First-principles data

tetragonal In₈NP₇ in P4̄m2 was studied in GFN1-xTB (tight binding), where its volume equals 25 Å³ per atom.

VOs in Pm-3m was studied in LDA, where its volume equals 13 Å³ per atom.

orthorhombic YZrIr₂Ga in F222 was studied in MACE-MPA-0 (machine-learned potential), where its volume equals 20 Å³ per atom.

Within r2SCAN+rVV10, Au5InP in P4/mmm is found to have a volume of 18 Å³ per atom.

orthorhombic Li₃CoO₄ in Cmmm was studied in OFR2 (remark: not the ground state), where its volume equals 8 Å³ per atom.

When unstrained MgVO3 (Cmmm) is measured, the volume is 13.88 Å³/atom (diffraction). orthorhombic MgVO₃ in Cmcm (-1% uniaxial strain parallel to [001]) was studied in PBEsol, where its volume equals 14 Å³ per atom.

ZrTiNbN3 in P312 was studied in PBEsol, where its volume equals 11 Å³ per atom.

Within BEEF-vdW, rhombohedral Li₃MoSe₃F₃ in R3 is found to have a volume of 17 Å³ per atom.

Within EAM (force field), Pd2Ni in I4/mmm (+1% uniaxial strain along [001]) is found to have a volume of 14 Å³ per atom.

Within PBEsol, orthorhombic Sc₃Sb₂Te in Immm (remark: doubtful: it relaxed to a cell whose proportions differ from the given one's by over 8%) is found to have a volume of 24 Å³ per atom.

Within HSE06, hexagonal KBeSb in P6₃/mmc is found to have a volume of 28 Å³ per atom.

Within SevenNet-0 (machine-learned potential), tetragonal LaMnSi in P4/nmm is found to have a volume of 21 Å³ per atom.

orthorhombic CoPdNi₄ in Cmmm was studied in EAM (force field), where its volume equals 12 Å³ per atom.

Within SevenNet-0 (machine-learned potential), tetragonal NaLi₂KI₄ in I4̄2m is found to have a volume of 43 Å³ per atom.

Within MS1, L11 PtCu (under biaxial strain of +3% in the (112̄0) plane) is found to have a volume of 14 Å³ per atom.

rhombohedral hafnium ditelluride in R3̄m was studied in SCAN+rVV10, where its volume equals 31 Å³ per atom.

Within PBEsol, tetragonal BaMg₂P₂ in I4/mmm is found to have a volume of 23 Å³ per atom.

Within r2SCAN, GeSi6C in P3m1 (+1% biaxial strain in the (0001) plane) is found to have a volume of 18 Å³ per atom.

Within PBEsol, tetragonal ordered Ba₂As₀.₅P₀.₅ in P4/mmm is found to have a volume of 37 Å³ per atom.

tetragonal HfTa₃Cr₈ in P4̄m2 was studied in r2SCAN-L, where its volume equals 14 Å³ per atom.

Within WC, cubic HfNiCuIn in F4̄3m is found to have a volume of 15 Å³ per atom.

TiPtS3Se in P3m1 was studied in HSE06+D3(BJ), where its volume equals 18 Å³ per atom.

Within r2SCAN, monoclinic ordered Hf₀.₇₅Zr₀.₂₅O₂ in P2/m is found to have a volume of 13 Å³ per atom.

Within r2SCAN, CoIrGe2 in Pmn21 (+2% uniaxial strain along [010]) is found to have a volume of 14 Å³ per atom.

orthorhombic Zr₂Co₂Ag in Immm (under biaxial strain of -1.5% in the (001) plane) was studied in r2SCAN, where its volume equals 16 Å³ per atom.

Within PBEsol, rhombohedral CsNa₂InCl₆ in R3 is found to have a volume of 28 Å³ per atom.

Within r2SCAN+D3(BJ), rhombohedral LiSc₂BiO₆ in R3 is found to have a volume of 12 Å³ per atom.

rhombohedral Sr₂PtAl in R3m (+1% uniaxial strain parallel to [112̄0]) was studied in r2SCAN, where its volume equals 34 Å³ per atom.

Experimentally, TiTe2 (P-3m1) has a volume of 26.76 Å³/atom (diffraction). TiTe2 in Fd-3m was studied in r2SCAN, where its volume equals 28 Å³ per atom.

trigonal HgZn₃S₂Te₂ in P3m1 was studied in r2SCAN+SOC, where its volume equals 25 Å³ per atom.

Within r2SCAN, monoclinic HgSc₂Se₂Te₂ in C2 (under biaxial strain of +3% in the (001) plane) is found to have a volume of 35 Å³ per atom.

Within EAM (force field), Ta2Mo in P4/mmm is found to have a volume of 17 Å³ per atom.